First-principles data

r²SCAN predicts that tetragonal RbMg2As2H (No. 107) has a volume of 24.1 Å³/atom.
r2SCAN+D4 gives rhombohedral Cu2PtBr6 (No. 148) a volume of 25.2 Å³/atom.
r²SCAN predicts that orthorhombic Rb2Bi2O5 (No. 55) has a volume of 18.5 Å³/atom.
r²SCAN predicts that orthorhombic BaRhSi (No. 62) has a volume of 27.0 Å³/atom.
r²SCAN gives cubic Ba4Hf3TiO12 (No. 229) a volume of 14.1 Å³/atom.
r²SCAN gives rhombohedral Tl2BaS2 (No. 166) a volume of 32.1 Å³/atom.
r2SCAN+rVV10 predicts that rhombohedral LiYSe2 (No. 166) has a volume of 22.8 Å³/atom.
r²SCAN predicts that Li2Ca3PdPb3 (P-6m2) has a volume of 24.9 Å³/atom.
r²SCAN gives tetragonal Tm2AlGe2 (No. 127) a volume of 20.1 Å³/atom.
r²SCAN predicts that orthorhombic BaIn6 (No. 65) has a volume of 29.8 Å³/atom.
LDA predicts that tetragonal Cs2ZnSiO4 (No. 82) has a volume of 16.0 Å³/atom.
r²SCAN gives rhombohedral Ca2PBr (No. 166) a volume of 27.1 Å³/atom.
r²SCAN predicts that YbAl2ThO6 (Pmn21) has a volume of 10.5 Å³/atom.
r2SCAN+rVV10 gives tetragonal Cs2TiOF4 (No. 129) a volume of 21.1 Å³/atom.
GGA-PBEsol gives tetragonal LiBeSi (No. 129) a volume of 13.2 Å³/atom.
r2SCAN+rVV10 predicts that Nb2Cd (Fmmm) has a volume of 18.5 Å³/atom.
r²SCAN gives La10Dy2Al3Sn (Pmm2) a volume of 30.7 Å³/atom.
r²SCAN predicts that Li2PtSn (P42/mmc) has a volume of 15.8 Å³/atom.
r²SCAN predicts that tetragonal MoCuBeB2 (No. 119) has a volume of 8.9 Å³/atom.
r2SCAN+rVV10 predicts that tetragonal Ca3LaPd4N4 (No. 123) has a volume of 16.5 Å³/atom.
r²SCAN gives tetragonal RuSn2 (No. 140) a volume of 19.6 Å³/atom. Measurements on it find a volume of 19.37 Å³/atom (diffraction).
r2SCAN+D4 gives trigonal bismuth uranate (No. 164) a volume of 13.8 Å³/atom.
optB86b-vdW gives tetragonal Zn5Se4I2 (No. 115) a volume of 26.4 Å³/atom.
r2SCAN+rVV10 predicts that orthorhombic Be(N3)Cl (No. 52) has a volume of 17.8 Å³/atom.